Calculated properties

MgGaAt5 (space group P21/m)
functional: r2SCAN+rVV10
mean atomic volume: 40.6 Å³ per atom

Ni2Ga2O5 (space group Cm)
functional: r2SCAN+U
mean atomic volume: 10.1 Å³ per atom

Hf2MoC3 (space group P-3m1)
functional: r²SCAN
mean atomic volume: 11.7 Å³ per atom

SrMn2PtTe6 (space group P-3m1)
functional: r²SCAN
mean atomic volume: 29.0 Å³ per atom

Y2CoVN4 (space group C2)
functional: r²SCAN
mean atomic volume: 12.7 Å³ per atom

Ag3Sb (space group Pmmn), without spin polarization
functional: r2SCAN+rVV10
mean atomic volume: 19.1 Å³ per atom
measured: Ag3Sb (Pmmn): volume 19.03 Å³/atom (diffraction)

TbOsO4 (space group P21/c)
functional: r²SCAN
mean atomic volume: 12.2 Å³ per atom

FeAl4 (space group C2/m), without spin polarization
functional: r²SCAN
mean atomic volume: 14.8 Å³ per atom

Al3B (space group P2/m)
functional: r²SCAN
mean atomic volume: 13.7 Å³ per atom

CsAgF6 (space group Fm-3m)
functional: r²SCAN
mean atomic volume: 27.8 Å³ per atom

Y2MgCo5Ni4 (space group R3m)
functional: r²SCAN
mean atomic volume: 13.9 Å³ per atom

BiSc2AlTe5 (space group Pm)
functional: r2SCAN+rVV10
mean atomic volume: 32.7 Å³ per atom

Co3Al4 (space group R-3m)
functional: r²SCAN
mean atomic volume: 12.7 Å³ per atom

GeSeS (space group Cc)
functional: r2SCAN+rVV10
mean atomic volume: 25.2 Å³ per atom

AlNbIrTe5 (space group Pnma)
functional: r2SCAN+rVV10
mean atomic volume: 26.9 Å³ per atom

Cs5Ag5ZnAs4 (space group P2/m)
functional: r2SCAN+rVV10
mean atomic volume: 34.5 Å³ per atom

ZrWO4 (space group Imm2)
functional: r²SCAN
mean atomic volume: 12.1 Å³ per atom

In3AsS3 (space group Cm)
functional: r2SCAN+rVV10
mean atomic volume: 26.2 Å³ per atom

BaCu4O5 (space group C2/m)
functional: r²SCAN
mean atomic volume: 13.4 Å³ per atom

Mn2Fe5GaN8 (space group Cm)
functional: r²SCAN
mean atomic volume: 11.1 Å³ per atom

MnPd4H (space group C222)
functional: r²SCAN
mean atomic volume: 13.0 Å³ per atom

SrSc2IrO6 (space group R3)
functional: r²SCAN
mean atomic volume: 12.0 Å³ per atom

Ti3ZnC2 (space group P63/mmc)
functional: r²SCAN
mean atomic volume: 12.6 Å³ per atom

CaMnFeThO6 (space group P21)
functional: r²SCAN
mean atomic volume: 11.7 Å³ per atom

Co2Sb2O5 (space group Pbam)
functional: r2SCAN+U+rVV10
mean atomic volume: 14.1 Å³ per atom

In2HfTi2Mo4S14 (space group P21)
functional: r²SCAN
mean atomic volume: 25.2 Å³ per atom

BeSiSb2 (space group I-42d)
functional: r2SCAN+rVV10
mean atomic volume: 24.3 Å³ per atom

Ta2CuB2 (space group C2/m)
functional: r²SCAN
mean atomic volume: 11.3 Å³ per atom

BeCN2 (space group Pnma)
functional: r²SCAN
mean atomic volume: 9.5 Å³ per atom

Na10Ni7Al12O36 (space group C2/m)
functional: r²SCAN
mean atomic volume: 10.0 Å³ per atom

Na3Os2Sb5 (space group P-1)
functional: r²SCAN
mean atomic volume: 29.1 Å³ per atom

TcClF3 (space group P-1)
functional: r2SCAN+rVV10
mean atomic volume: 16.3 Å³ per atom